{"formula": "IrNi3Ge2", "sg": "P3m1", "xc": "PET-OMat-S (machine-learned potential)", "K_0 [GPa]": 173}
{"formula": "Ir7Zn", "sg": "Fm-3m", "xc": "GFN1-xTB (tight binding)", "K_0 [GPa]": 193}
{"formula": "C12H10Cl2ZnN2O4", "sg": "P-1", "xc": "rVV10", "K_0 [GPa]": 22}
{"formula": "BaRh2O6", "sg": "P-31m", "xc": "SevenNet-0 (machine-learned potential)", "K_0 [GPa]": 83}
{"formula": "TaB", "sg": "Fm-3m", "xc": "AM05", "K_0 [GPa]": 272, "experimental value": "TaB (Cmcm): bulk modulus = 302 GPa (compression measurement)"}
{"formula": "MnZnF4", "sg": "Pnc2", "xc": "hybrid DFT (HSE06)", "remark": "not the ground state", "K_0 [GPa]": 91}
{"formula": "SnPb2STe2", "sg": "C2/m", "case": "C2/m order", "xc": "PET-OMat-S (machine-learned potential)", "K_0 [GPa]": 42}
{"formula": "MgTiPd2", "sg": "Cmmm", "xc": "PET-MAD-S 1.6 (machine-learned potential)", "K_0 [GPa]": 108}
{"formula": "Gd2Ag2In", "sg": "P4/mbm", "xc": "PET-OMat-S (machine-learned potential)", "K_0 [GPa]": 58}
{"formula": "Rh3Pt2", "sg": "R-3m", "xc": "SevenNet-l3i5 (machine-learned potential)", "K_0 [GPa]": 246}
{"formula": "Cu5Ge", "sg": "R32", "xc": "DFT (r2SCAN)", "K_0 [GPa]": 151}
{"formula": "SrCo2Ga5", "sg": "Immm", "xc": "DFT (PBEsol)", "K_0 [GPa]": 75}
{"formula": "TaVW6", "sg": "Cmmm", "xc": "DFT (PBEsol)", "K_0 [GPa]": 293}
{"formula": "YInOS2", "sg": "P4/nmm", "xc": "DFT (PBEsol)", "K_0 [GPa]": 84}
{"formula": "ZrSnSe2Te2", "sg": "P2/m", "xc": "rVV10", "K_0 [GPa]": 32}
{"formula": "Ru3Cd7", "sg": "Im-3m", "xc": "SevenNet-0 (machine-learned potential)", "K_0 [GPa]": 68}
{"formula": "LaIr2Al2", "sg": "I4/mmm", "xc": "SevenNet-l3i5 (machine-learned potential)", "K_0 [GPa]": 117}
{"formula": "BCl3", "sg": "P63/m", "case": "at 8 GPa", "xc": "HSE06+D3", "K_0 [GPa]": 44}
{"formula": "MgMn2Al5", "sg": "I4/mmm", "xc": "SevenNet-0 (machine-learned potential)", "K_0 [GPa]": 83}
{"formula": "Nb2Fe3Mo", "sg": "R-3m", "xc": "SevenNet-0 (machine-learned potential)", "K_0 [GPa]": 175}
{"formula": "FePt3Co8", "sg": "P2/m", "xc": "EAM (force field)", "K_0 [GPa]": 190}
{"formula": "C6H9BF3NO", "sg": "P2_1/c", "xc": "r²SCAN+D3(BJ)", "K_0 [GPa]": 16}
{"formula": "RbLi2BiCl6", "sg": "R-3", "xc": "DFT (r2SCAN)", "K_0 [GPa]": 16}
{"formula": "Ru2PtGa3", "sg": "P4/mmm", "xc": "SevenNet-0 (machine-learned potential)", "K_0 [GPa]": 177}